CFKO$_3$Sr (P-6m2, #187) was studied in rSCAN, where its computed minimum direct energy gap equals 4.710 eV. In experiments on CFKO3Sr (P-6m2), the optical gap is 6.36 eV (single crystal, UV transmission cut-off wavelength).
RbKTl2S2 (Pm) was studied in r²SCAN+D3(BJ), where its maximum phonon frequency at Γ (simulation cell) equals 228.1 cm^-1.
Within HSE06 hybrid DFT, the Mo-Rh compound MoRh (P4/mmm, #123) is found to have a volume per atom of 14.2 A^3/atom.
Within DFT-LDA, BaSrFe2O6 (Fm-3m) is found to have a volume per atom of 11.0 A^3/atom.